According to rVV10, PtSeSO<sub>8</sub> (Cm, no. 8) (-0.8% biaxial strain in the (010) plane) has a V/N of 13.8 Å³/atom.

At the PBEsol level, Mg<sub>2</sub>HfZr<sub>3</sub>In<sub>6</sub> (I4mm, no. 107) shows a V/N of 21.4 Å³/atom.

According to PET-OMat-S (machine-learned potential), Sc<sub>3</sub>InN<sub>4</sub> (I4/mmm, no. 139) (at 1.5 GPa) has a V/N of 11.8 Å³/atom.

According to r²SCAN, PbGe12Si3 (P3m1) has a V/N of 23.2 Å³/atom.

According to GFN1-xTB (tight binding), wurtzite BAs (P63mc) (-1.5% uniaxial strain along [0001]) has a V/N of 12.9 Å³/atom. Measurements on unstrained BAs (F-43m) find a volume of 13.63 Å³/atom (diffraction).

According to CHGNet 0.3.0 (machine-learned potential), Tl<sub>3</sub>In<sub>2</sub>Cl<sub>2</sub>Br<sub>3</sub> (Cm, no. 8) has a V/N of 36.3 Å³/atom.

At the AM05 level, Mg2NbPd3 (P4/mmm) shows a V/N of 15.5 Å³/atom.

At the SevenNet-0+D3(BJ) (machine-learned potential) level, ZrTeHCl (R3m) shows a V/N of 18.9 Å³/atom.

According to LDA, Pt<sub>5</sub>Au (P4/mmm, no. 123) (+2.4% biaxial strain in the (001) plane) has a V/N of 15.1 Å³/atom.

According to r2SCAN+D3(BJ), 3R-TaSe<sub>2</sub> (R3m, no. 160) has a V/N of 22.1 Å³/atom. In experiments on TaSe2 (P63/mmc), the volume is 21.67 Å³/atom (diffraction).

According to PET-MAD-S 1.6 (machine-learned potential), CaHgF4 (P4/mmm) has a V/N of 13.9 Å³/atom.

According to LDA, MgZrF6 (Fm-3m) has a V/N of 15.1 Å³/atom.

At the PET-OMat-S (machine-learned potential) level, Cu<sub>2</sub>HgTiSe<sub>4</sub> (I-42m, no. 121) shows a V/N of 24.0 Å³/atom.

At the PBEsol level, monoclinic Ga<sub>2</sub>O<sub>3</sub> (at 15 GPa) shows a V/N of 9.8 Å³/atom. Experimentally, Ga2O3 (C2/m) at ambient pressure has a volume of 10.44 Å³/atom (273 K, diffraction).

According to PET-MAD-S 1.6 (machine-learned potential), Ru2Ge (Fm-3m) has a V/N of 15.6 Å³/atom.

At the optB86b-vdW level, Cu<sub>2</sub>As (P4/nmm, no. 129) shows a V/N of 14.2 Å³/atom. As measured, Cu2As (P4/nmm) has a volume of 14.21 Å³/atom (diffraction).